Calculated properties

r2SCAN+rVV10 predicts that CsCl-type PdCu has an atomic volume of 13.0 Å3/atom. Measurements on it find a volume of 13.34 Å³/atom (diffraction).
PET-OMat-S (machine-learned potential) predicts that ordered AuSn0.5Ge0.5Te2 [Fmm2, no. 42] has a heat of formation of -0.07 eV/atom.
PBEsol0 predicts that AlTaO4 [Cmmm, no. 65] has a computed lowest direct bandgap of 4.080 eV.
v2-sregTM gives Hf3TaCN3 [P3m1, no. 156] a near-Fermi-level density of states (DOS, window half-width ≈ 0.2 eV) of 0.241 states/eV per atom.